BeCuGaSe$_3$(010) surface (Cm), d$_{slab}$ = 5.7 Å
functional: HSE06 hybrid DFT
calculated E$_g$^dir: 2.058 eV

InAlS$_3$ (C2/m), nanosheet, 2-layer stack
functional: r²SCAN+D3(BJ)-ATM
calculated E$_g$^dir: 2.093 eV

InGa$_4$AlSb$_6$(010) surface (Cm), d$_{slab}$ = 13.1 Å
functional: HISS+SOC
calculated E$_g$^dir: 1.614 eV

SrBiSe$_2$F (P4/nmm), nanosheet, 1 ML
functional: r²SCAN+D4
calculated E$_g$^dir: 0.943 eV

CdHg2S2Se (Cmc21), (010) surface, 3.6 Å film
functional: N12-SX
calculated E$_g$^dir: 2.028 eV

SnSe$_5$ (C2/m), nanosheet, 4-layer stack
functional: HSE12s
calculated E$_g$^dir: 1.445 eV

La$_4$Bi$_2$AsN$_2$(010) surface (C2/m), d$_{slab}$ = 8.3 Å
functional: GGA-PBEsol
remark: doubtful: the gap is so narrow that the bands may be crossed or inverted
calculated E$_g$^dir: 0.031 eV

Sr$_3$SeTe$_2$(001) surface (Immm), d$_{slab}$ = 20.6 Å
functional: mBEEF
calculated E$_g$^dir: 2.080 eV

IrSbP (P21/c), (010) surface, 6.2 Å film
functional: r2SCAN meta-GGA
calculated E$_g$^dir: 0.731 eV

Ta$_2$S$_3$(110) surface (P2$_1$/m), d$_{slab}$ = 11.4 Å
functional: HSE03
remark: doubtful: the gap is so narrow that the bands may be crossed or inverted
calculated E$_g$^dir: 0.111 eV

Bi$_2$SSe$_2$(100) surface (Pnma), d$_{slab}$ = 11.5 Å
functional: HSEsol
calculated E$_g$^dir: 1.676 eV

CdZn$_2$S$_2$Te (P3m1)
functional: r²SCAN+D3(BJ)
calculated E$_g$^dir: 0.732 eV

(100) SnHgCs₂Te₄ surface (I4̄2m), 4.5 Å thick
functional: HSE06 hybrid DFT
calculated E$_g$^dir: 2.252 eV

BSe (Fmm2), nanosheet, 2-layer stack
functional: evGW0@r²SCAN
remark: doubtful: the result may owe much to the strain of another method's geometry
calculated E$_g$^dir: 4.712 eV

HfS2 (R-3m), sheet, 3 layers
functional: DFT-LDA
calculated E$_g$^dir: 1.758 eV

TiSe$_2$ (P-3c1), nanosheet, 2-layer stack
functional: MS1
remark: doubtful: the gap is so narrow that the bands may be crossed or inverted
calculated E$_g$^dir: 0.028 eV
measured: TiSe2 (P-3c1): band gap = 0.09 eV (film, 3 layers, 10 K, ARPES)

NbSe$_2$Cl$_2$ (P-1)
functional: rev-vdW-DF2
calculated E$_g$^dir: 1.081 eV

Sr2LuBiO6 (P21/c), (010) surface, 5.9 Å film
functional: HSE06 hybrid DFT
calculated E$_g$^dir: 2.697 eV

RbNaTeBr$_6$(11-20) surface (P312), d$_{slab}$ = 14.7 Å
functional: GGA-PBEsol
calculated E$_g$^dir: 1.382 eV

InGaP$_2$(110) surface (Pmc2$_1$), d$_{slab}$ = 10.3 Å
functional: MGGAC
calculated E$_g$^dir: 2.124 eV
measured: bulk Ga0.5In0.5P (alloy, F-43m): band gap = 1.85 eV (direct)

GaAl$_2$N$_2$P(11-20) surface (P3m1), d$_{slab}$ = 8.3 Å
functional: r²SCAN+D3(BJ)
calculated E$_g$^dir: 0.881 eV

MgTe (R-3m), sheet, 1 layer
functional: evGW0@r²SCAN
calculated E$_g$^dir: 5.592 eV
measured: bulk MgTe (zincblende, F-43m): band gap = 3.4 eV (direct, low temperature)

Cs2TlVSe4 (I-42m), (100) surface, 4.2 Å film
functional: HSE06 hybrid DFT
calculated E$_g$^dir: 2.561 eV

K$_2$PbSnAs$_2$(11-20) surface (P3m1), d$_{slab}$ = 10.5 Å
functional: HISS+SOC
calculated E$_g$^dir: 0.929 eV